Simulation summary

According to DFT (r2SCAN), η-Cr3Nb3C has a calculated bandgap of 0.00 eV.
According to hybrid DFT (HSE06), (C4H6O4)(CH4ON2) in C2/c has a calculated bandgap of 6.57 eV.
According to hybrid DFT (HSE06), K3FeAs2O6 in P-3m1 has a calculated bandgap of 2.55 eV.
At the hybrid DFT (HSE06) level, thiospinel magnesium thiochromite shows a calculated bandgap of 2.41 eV.
According to hybrid DFT (HSE06), magnesite (MgCO3) in R-3c has a calculated bandgap of 7.18 eV.
According to HSE06+D3, PtNa2S2 in #36 has a calculated bandgap of 2.30 eV.
At the hybrid DFT (HSE06) level, MnNi3Mg3O8 in #166 shows a calculated bandgap of 3.58 eV.
According to DFT (r2SCAN), NaSbTeO6 in Imma has a calculated bandgap of 1.81 eV.
At the DFT (r2SCAN) level, AlMnTa in #63 shows a calculated bandgap of 0.00 eV.
According to DFT (r2SCAN), SnRhAu2 in #123 has a calculated bandgap of 0.00 eV.
At the hybrid DFT (HSE06) level, PtBa2H6 in #64 shows a calculated bandgap of 2.69 eV.
According to hybrid DFT (HSE06), Sr3B2S6 in #15 has a calculated bandgap of 3.27 eV.
At the GW (G0W0@r2SCAN) level, cubic magnesium phosphide shows a calculated bandgap of 2.78 eV. In the lab, it shows a band gap of 1.6 eV (approximate value).
At the hybrid DFT (HSE06) level, GdAsO3 in P21/c shows a calculated bandgap of 3.95 eV.
According to DFT (r2SCAN), rock-salt SrTe in Fm-3m has a calculated bandgap of 2.17 eV. Measurements on it find a smallest direct gap of 3.6 eV (optical spectroscopy).
According to hybrid DFT (HSE06), Ba(O2)2 in C2/c has a calculated bandgap of 0.22 eV.
According to hybrid DFT (HSE06), SnTiY2O7 in #74 has a calculated bandgap of 4.62 eV.
According to hybrid DFT (HSE06), CoH6C4O6 in #14 has a calculated bandgap of 4.73 eV.
According to DFT (r2SCAN), SnCu2TeS2 in #36 has a calculated bandgap of 0.00 eV.
At the hybrid DFT (HSE06) level, Ga2GeTe in #122 shows a calculated bandgap of 1.13 eV.
At the hybrid DFT (HSE06) level, C2H6PONSCl2 in P-1 shows a calculated bandgap of 5.15 eV.
According to r2SCAN+U+rVV10, SnTi3O8 in #3 has a calculated bandgap of 2.99 eV.
At the hybrid DFT (HSE06) level, Sr2O2F2 in #12 shows a calculated bandgap of 5.03 eV.
At the hybrid DFT (HSE06) level, Be2SiC2 in P-4m2 shows a calculated bandgap of 1.54 eV.
At the hybrid DFT (HSE06) level, Cu2BeSnS4 in I-42m shows a calculated bandgap of 1.17 eV.
At the hybrid DFT (HSE06) level, lithium zinc antimonide in #216 shows a calculated bandgap of 1.41 eV.
According to hybrid DFT (HSE06), ZnCdSi2P4 in #82 has a calculated bandgap of 2.12 eV.
At the DFT (r2SCAN) level, ZnBeSi2N4 in I-4 shows a calculated bandgap of 4.04 eV.
At the r2SCANh level, Ca4Hf3O10 in Cmce shows a calculated bandgap of 4.96 eV.
At the DFT (r2SCAN) level, TaZr2C2 in #15 shows a calculated bandgap of 0.00 eV.
At the hybrid DFT (HSE06) level, HgMgTe2 in #160 shows a calculated bandgap of 0.98 eV.
At the hybrid DFT (HSE06) level, Li6O(PO4)Cl in F-43m shows a calculated bandgap of 7.29 eV.